Simulation summary

According to PET-OMat-S (machine-learned potential), Zr₄PtAg (P4/mmm) has a V/N of 21 Å^3/atom.
According to DFT-HSE06, FeGa₂Si (P6₃/mmc) (remark: doubtful: the cell is unstable against strain in DFT) has an elastic stiffness c11 of 172.4 GPa, an elastic stiffness c12 of 268.2 GPa, an elastic stiffness c13 of 65.83 GPa, an elastic stiffness c33 of 258.5 GPa and an elastic stiffness c44 of 24.33 GPa.
At the rVV10 level, NdHI₂ (P6₃/mmc) (under +1.5% shear between [11-20] and [0001]) shows a largest local spin magnetic moment μ_spin of 2.897 μB, an elastic strain energy of 0.160 meV/atom and a shear component of the stress tensor of 0.117 GPa.
According to DFT-PBEsol, Ca₆Al₂C (C2/m) has a D(E) averaged from about 0.2 eV below to about 0.2 eV above EF of 1.185 states/eV per atom.
According to SOGGA, SrLa₂S₂H₄ (I4/mmm) (with the lattice vectors of SrAc₂S₂H₄) has a lowest zone-center optical phonon frequency (negative if imaginary) of 70.31 1/cm.
At the MACE-MPA-0 (machine-learned potential) level, Zr₄AlN₃ (Pm-3m) shows a formation enthalpy of -0.8 eV atom⁻¹.
At the DFT-r2SCAN level, NaInGa₂S₄ (I4/m) shows a V/N of 24 Å^3/atom.
At the HSE06+D3(BJ) level, Ga₃TeSe₂ (Cm) (-1% (001) biaxial strain) shows a calculated energy gap of 1.3 eV.
At the BEEF-vdW level, Hf2TaSe4Te2 (P3m1) shows a calculated energy gap of 0.0 eV.
According to DFT (LDA), Sn₂HgO₂Cl₂ (C2/m) has an electron band mass of 0.54 m₀.
According to DFT-r2SCAN, Ta₂Cu (P2₁/m) has a D(E) averaged from about 0.2 eV below to about 0.2 eV above EF of 0.893 states/eV per atom.
As measured, unstrained Bi2Te3 (R-3m) has a density of 7.7 g/cm³ (300 K). As measured, unstrained Bi2Te3 (hexagonal, R-3m) has a = 4.383, c = 30.487 Å. At the r2SCAN+D3(BJ) level, tellurobismuthite (Bi₂Te₃) (-1.5% strain applied along the [11-20] axis) shows a c lattice constant of 31.57 Å, a crystal density of 7.646 g/cm^3, an average nearest-neighbour interatomic distance of 3.090 Å, a shortest Bi–X distance (X in the first shell) of 3.051 Å, a maximum first-shell bond length around bismuth of 3.252 Å and an average transverse strain of 0.503 %.
According to PET-OMAD-S (machine-learned potential), GaAlAsSb (Pmc2₁) has a lowest zone-center optical phonon frequency (negative if imaginary) of 47.70 1/cm.
At the DFT-r2SCAN level, K₂Na₂Cu₄TeSe₃ (Cm) shows a directionally averaged hole effective mass (harmonic mean) of 0.224 m₀, a highest Γ-point phonon frequency of the simulation cell of 229.5 1/cm and an E_mix (ref. KNaCu₂Te₂ and KNaCu₂Se₂, both P-3m1) of 11.15 meV/atom.
According to DFT-r2SCAN, Fr₂Na₃BrCl₄ (Cm) has an electron band mass of 0.37 m₀.
According to SCAN, RbAgS (P6₃/mmc) has a calculated lowest direct bandgap of 0.717 eV.
At the DFT-PBEsol level, Th₂NPO (P3m1) shows a V/N of 19 Å^3/atom.
According to DFT-PBEsol, AgGeTaO5 (C2/c) (remark: doubtful) has a directionally averaged hole effective mass (harmonic mean) of 3.929 m₀.
At the BEEF-vdW level, La₃SnO (Pm-3m) shows a D(E) averaged from about 0.4 eV below to about 0.4 eV above EF of 1.057 states/eV per atom.
According to SevenNet-l3i5 (machine-learned potential), CaZrPd₂ (P4/mmm) has a G_Hill of 21.61 GPa, a Young's modulus (Voigt–Reuss–Hill average) of 59.68 GPa, an elastic stiffness c11 of 114.8 GPa, an elastic stiffness c12 of 78.21 GPa, an elastic stiffness c13 of 61.53 GPa and an elastic stiffness c33 of 118.5 GPa.
According to GFN1-xTB (tight binding), In₄GaP₄Bi (Imm2) has a V/N of 28 Å^3/atom.
According to DFT-PBEsol, Sr₂AsI (R-3m) has a highest Γ-point phonon frequency of the simulation cell of 162.7 1/cm.
According to PET-MAD-S 1.6 (machine-learned potential), SrLaAu₂Sb₂ (P-3m1) has a lowest zone-center optical phonon frequency (negative if imaginary) of 37.00 1/cm.
As measured, V2GeN (P63/mmc) has a band gap of 0 eV (metallic, no gap). At the rev-vdW-DF2 level, V₂GeN (P6₃/mmc) shows a calculated energy gap of 0.0 eV.